Computed values

When orthorhombic MgLi2GeO4 (space group Pmn21, orthorhombic) is calculated with PBE, the cell volume per atom is 11 Å³/atom. We ran r²SCAN on rhombohedral Be2W2C3 (space group R-3m, rhombohedral) and found that its cell volume per atom is 9 Å³/atom. When Na2FeO3 (space group Cc) is calculated with r²SCAN, the cell volume per atom is 12 Å³/atom. When triclinic Fe4I2Cl13 (space group P-1, triclinic) is calculated with r2SCAN+rVV10, the cell volume per atom is 25 Å³/atom. We ran r²SCAN on Na2Rh9Tl2Pb6 (space group P6/mmm) (no spin) and found that its cell volume per atom is 20 Å³/atom. We ran PBE on H3B7O9 (space group R3) and found that its cell volume per atom is 27 Å³/atom. We ran r²SCAN on rhombohedral Zr2U2C3N (space group R-3m, rhombohedral) and found that its cell volume per atom is 14 Å³/atom. When tetragonal ZrRaLi2S4 (space group I-42m, tetragonal) is calculated with r²SCAN, the cell volume per atom is 25 Å³/atom. When Rb2AuSn (space group Cmcm) is calculated with r²SCAN, the cell volume per atom is 40 Å³/atom. When IrAu3Zn4 (space group I4/mmm) is calculated with r²SCAN, the cell volume per atom is 15 Å³/atom. We ran r²SCAN on tetragonal Ir4CeB4 (space group P42/n, tetragonal) and found that its cell volume per atom is 13 Å³/atom. When Li2AgCuO2 (space group Fmmm) is calculated with r²SCAN, the cell volume per atom is 12 Å³/atom. We ran r²SCAN on 1T-VLiS2 and found that its cell volume per atom is 16 Å³/atom. When it is measured, the volume is 15.19 Å³/atom (diffraction). We ran r²SCAN on LaScSe3 (space group Pnma) and found that its cell volume per atom is 25 Å³/atom. We ran r²SCAN on monoclinic Mn3NaO4 (space group Pc, monoclinic) and found that its cell volume per atom is 13 Å³/atom. We ran r2SCAN+rVV10 on tetragonal ThRaBr6 (space group P42/mcm, tetragonal) and found that its cell volume per atom is 39 Å³/atom. When tetragonal CdMg2Sb2 (space group P-4m2, tetragonal) is calculated with r2SCANh, the cell volume per atom is 29 Å³/atom. We ran r²SCAN on tetragonal VTi4Si2B (space group I4/mcm, tetragonal) and found that its cell volume per atom is 14 Å³/atom. We ran r²SCAN on orthorhombic OsYB2 (space group Pnma, orthorhombic) (spin-restricted) and found that its cell volume per atom is 12 Å³/atom. When tetragonal IrFe (space group P4/mmm, tetragonal) (spin-restricted) is calculated with r²SCAN, the cell volume per atom is 12 Å³/atom. We ran r²SCAN on trigonal MgSb2O6 (space group P-31m, trigonal) and found that its cell volume per atom is 12 Å³/atom. Experiment gives MgSb2O6 (P42/mnm) a volume of 10.97 Å³/atom (diffraction). When hexagonal Os3FeZr2 (space group P63/mmc, hexagonal) is calculated with PBE, the cell volume per atom is 16 Å³/atom. When monoclinic Ir3Fe2V (space group C2/m, monoclinic) is calculated with r²SCAN, the cell volume per atom is 13 Å³/atom. We ran r²SCAN on tetragonal ErS2 (space group P4/nmm, tetragonal) and found that its cell volume per atom is 19 Å³/atom. When monoclinic Sr2Ga2B4O11 (space group C2, monoclinic) is calculated with r²SCAN, the cell volume per atom is 11 Å³/atom. We ran r²SCAN on cubic MnCaRb2F6 (space group Fm-3m, cubic) and found that its cell volume per atom is 16 Å³/atom. When tetragonal Bi4Ni5Th6Sb4 (space group I-4, tetragonal) is calculated with r²SCAN, the cell volume per atom is 24 Å³/atom. We ran HSE06 on cubic PbLi4O4 (space group P-43m, cubic) and found that its cell volume per atom is 11 Å³/atom. In experiments on PbLi4O4 (Cmcm), the volume is 10.99 Å³/atom (diffraction). When orthorhombic MnCoCuSe4 (space group Imma, orthorhombic) is calculated with r²SCAN, the cell volume per atom is 19 Å³/atom. We ran HSE06+D3 on Pt6S5Br2 (space group Amm2) and found that its cell volume per atom is 20 Å³/atom. We ran PBE on rhombohedral GdNa3Cl6 (space group R-3, rhombohedral) and found that its cell volume per atom is 28 Å³/atom. When tetragonal Ag2BaO2 (space group I41/amd, tetragonal) is calculated with r²SCAN, the cell volume per atom is 19 Å³/atom.